DFT results

Ag8Zn2Ga in C2/m, (110) surface, 7.8 Å film
functional: r2SCAN
avg. NN distance rNN: 2.637 angstrom
distance between the top and bottom atomic planes of the slab: 7.276 angstrom
closest atom–atom distance: 2.590 angstrom

Al4Au3Sr2Sb in #115, neutral V(Sr) center, 30-atom simulation cell, with respect to the elemental phases
functional: r2SCAN
remark: doubtful: it includes the strain energy of another functional's geometry
E_f: 3.05 eV

Al2BP2As in #156
functional: HSE06
calculated direct band gap: 2.067 eV
orientationally averaged effective hole mass (harmonic average): 0.293 m₀

Cu3PSe4 in Pmn21, Mn substituting for Cu (site 2 of 2), 1 in 12
functional: HSE06
remark: doubtful: the result may owe much to the strain of another method's geometry
calculated largest Eg near the Fermi energy: 0.495 eV
calculated energy gap between occupied and unoccupied states: 0.495 eV
lab value: undoped Cu3PSe4 (Pmn21): band gap = 1.35 eV (optical band gap)

AlB2-type vanadium diboride in #191, Te(B) center, x_Te = 3.12%
functional: r2SCAN
electronic density of states near the Fermi level (within about 0.4 eV): 0.462 states/eV per atom

Al2Ir2La in #129, (100)-oriented surface, d_slab = 6.4 Å
functional: r2SCAN
electron work function: 4.00 eV

ScLiK2Cl6 in #87, (100)-oriented surface, d_slab = 10.3 Å
functional: r2SCAN
CBM depth below vacuum: 3.62 eV

orthorhombic indium monosulfide, Rh(In) center, x_Rh = 12.5%
functional: PBEsol+DMFT
largest long-lived d-shell local moment in the paramagnetic state: 0.188 μ_B
max. instantaneous d moment: 1.224 μ_B

Sc2SbTe in #166
functional: PET-MAD-S 1.6 (machine-learned potential)
C44: 45.20 GPa
ν_VRH: 0.263
polycrystalline longitudinal sound velocity: 4.421 km/s
polycrystalline shear wave velocity: 2.506 km/s
Debye temperature from elastic constants: 281.3 K

uranium(VI) oxide in #19, (100)-oriented surface, d_slab = 13.0 Å
functional: PBEsol
CBM depth below vacuum: 5.26 eV

scandium(III) telluride in #11, (010)-oriented surface, d_slab = 4.1 Å
functional: PBEsol
surface energy: 0.47 J/m²

In3Pd2Ca2 in #12, (110)-oriented surface, d_slab = 8.0 Å
functional: MGGAC
electron work function: 3.24 eV

Mg6ZnIn2 in P-62m, neutral Mg vacancy (12-fold site), 27-atom cell
functional: PBEsol
electronic density of states near the Fermi level (within about 0.4 eV): 0.408 states/eV per atom

FeBaO3 in #221, Co(Fe) center, x_Co = 25%
functional: HSE06
net μ_spin per cell: 11 μ_B
maximum site-projected spin moment: 3.498 μ_B

Zn4Mg2Se4TeS in #8
functional: WC
cell volume per atom: 23.9 A^3/atom

Mg2GeSi2O8 in #12, (001)-oriented surface, d_slab = 15.2 Å
functional: MS1
CBM depth below vacuum: 3.69 eV